1. CdMg7O8 (P3m1): HSE06 formation energy from the elements -2.53 eV atom⁻¹
2. TiPt2S3Se3 (P3m1), under biaxial strain of -4.5% in the (0001) plane: optB88-vdW DOS within ~0.2 eV of EF 0.110 states/eV per atom, E_strained − E_unstrained 43.37 meV per atom, mean in-plane stress σ∥ (positive = tensile) -7.419 GPa
3. Na4GaI3Cl2 (Cm): r²SCAN direction-averaged optical dielectric constant 3.420, directionally averaged long-wavelength refractive index 1.849
4. V5Si (Cmmm), at p = 1.5 GPa: PBEsol (remark: without LO-TO splitting) top zone-centre optical mode 398 cm⁻¹
5. YAlH6 (R-3m): GAM DOS within ~0.2 eV of EF 0.026 states/eV per atom
6. CaAgSeCl (R-3m), under biaxial strain of +1.5% in the (0001) plane: MACE-MPA-0+D3(BJ) (machine-learned potential) E_strained − E_unstrained 2.134 meV per atom, mean in-plane stress σ∥ (positive = tensile) 0.917 GPa
7. LiLa2CuO2Se2 (P-4m2): PBEsol+D3(BJ) θD^el 360.9 K
8. Ba2Pt2Zn (R-3m): PBEsol (remark: without LO-TO splitting) top zone-centre optical mode 195 cm⁻¹
9. Sr2HfPtO6 (C2/m), under biaxial strain of +3% in the (001) plane: r²SCAN longest Pt–neighbour distance in the first coordination sphere 2.026 Å, out-of-plane strain normal to (001) -2.769 %
10. A15 Ti3Ir (Pm-3n): HISS mean atomic volume 15.4 Å³/atom; vs experiment: volume 15.71 Å³/atom (diffraction)
11. Nb2Mo4IrPt (Pmmm): HSE06 (remark: doubtful: it includes the strain energy of another functional's geometry) formation energy from the elements -0.19 eV atom⁻¹
12. TaAu (P4/mmm), (3+3) SL: r²SCAN DOS within ~0.4 eV of EF 0.554 states/eV per atom, directionally averaged bare plasma frequency 4.053 eV, bare in-plane plasma frequency ωp,ab 4.345 eV, free-carrier plasma energy in the c direction 3.393 eV, orientationally averaged ρλ figure of merit 15.52 10⁻¹⁶ Ω m², ρλ figure of merit for basal-plane transport 13.29 10⁻¹⁶ Ω m²
13. SnSi4Ge2C (Cm), -4.5% (001) biaxial strain, out-of-plane dimension fixed: GFN1-xTB (tight binding) E_strained − E_unstrained 53.86 meV per atom, mean in-plane stress σ∥ (positive = tensile) -10.52 GPa
14. ZnCdSn2P2As2 (C2), ε_[001] = +2%, uniaxial: PBEsol (remark: without LO-TO splitting) top zone-centre optical mode 320 cm⁻¹
15. TiMo5Sb2 (P-4m2): HSE06 mean atomic volume 16.2 Å³/atom
16. MgHgZnCdTe4 (Cm), under biaxial strain of -2% in the (010) plane: PBEsol (remark: without LO-TO splitting) top zone-centre optical mode 258 cm⁻¹